DFT results

1. Nb₂NaO₄ (P6̄m2, #187): r2SCAN theoretical band gap 0.00 eV
2. BaNaSeF (P4/nmm, #129), start: HSE06: GW (G₀W₀@HSE06) theoretical band gap 5.03 eV
3. Al₄BaS₇ (Cmm2, #35): DD-RSH-CAM with spin-orbit coupling theoretical band gap 4.15 eV
4. PtLaTe (P6₃/mmc, #194): HSE06 theoretical band gap 0.00 eV
5. PaYSe₄ (P2/m, #10): HSE06 theoretical band gap 2.10 eV
6. PtK₂Br₆ (I4/m, #87): HSE06 theoretical band gap 2.34 eV
7. InAuTb (P6̄2m, #189): r2SCAN (remark: 4f levels left out) theoretical band gap 0.00 eV
8. Cr₂P (P6̄2m, #189): r2SCAN theoretical band gap 0.00 eV
9. delta-Ta₂O₅ (P6/mmm, #191): r2SCAN theoretical band gap 1.54 eV [lab value: Ta2O5 (phase not stated): band gap 4.0 eV (n-type)]
10. PbIF (I4/mmm, #139): HSE06 theoretical band gap 2.97 eV
11. LuKO₂ (R3̄m, #166): HSE06 theoretical band gap 5.43 eV
12. CoRbGe₂O₆ (R3, #146): HSE06 theoretical band gap 5.00 eV
13. gamma-MgH₂: HSE06 theoretical band gap 4.73 eV
14. BeLiN (Pnma, #62): HSE06 theoretical band gap 4.07 eV
15. BiTlO₂ (P4mm, #99): HSE06 theoretical band gap 2.14 eV
16. LaGaOS2 (Pbcm): HSE06 theoretical band gap 3.04 eV [lab value: band gap 3.0 eV (diffuse reflectance)]
17. FeN (Pm3̄m, #221): r2SCAN theoretical band gap 0.00 eV
18. Y2ScP3 (P-3m1): r2SCAN theoretical band gap 0.00 eV
19. InTl₂Br₃ (Cmcm, #63): DD-RSH-CAM with spin-orbit coupling theoretical band gap 2.54 eV
20. BiSbTeSe₂ (R3̄m, #166): r2SCAN+D4 theoretical band gap 0.00 eV [lab value: BiSbTeSe2 (tetradymite solid solution, R-3m): band gap 0.3 eV (77 K, scanning tunneling spectroscopy)]
21. CsTl3F4 (Pmc21): G0W0 with spin-orbit coupling theoretical band gap 5.07 eV
22. nickelskutterudite (NiAs₃) (Im3̄, #204): r2SCAN theoretical band gap 0.00 eV
23. TiLuSbO₆ (P312, #149): DD-r2SCANH with spin-orbit coupling theoretical band gap 5.44 eV
24. Tl2SnAs2O6 (P-3m1): HSE06 theoretical band gap 3.39 eV
25. LuCuS2 (P3m1): r2SCANh theoretical band gap 2.33 eV
26. BeLiSbO₃ (P1̄, #2): r2SCAN theoretical band gap 3.22 eV
27. As₂O₃ (Pc, #7): r2SCAN+D4 theoretical band gap 4.32 eV [lab value: As2O3 (phase not stated): band gap 4.0 eV]
28. Cd₂AgTlSe₄ (Cm, #8): HSE06 theoretical band gap 0.09 eV
29. GaK₃F₆ (Fm3̄m, #225): HSE06 theoretical band gap 8.16 eV
30. PbFe2O4 (Ama2): r2SCAN+U theoretical band gap 3.22 eV
31. KRb₂Cs₂F₅ (P4₂/m, #84): an optimally tuned hybrid with spin-orbit coupling theoretical band gap 10.12 eV
32. MnGeO₃ ilmenite: r2SCAN+rVV10 theoretical band gap 1.98 eV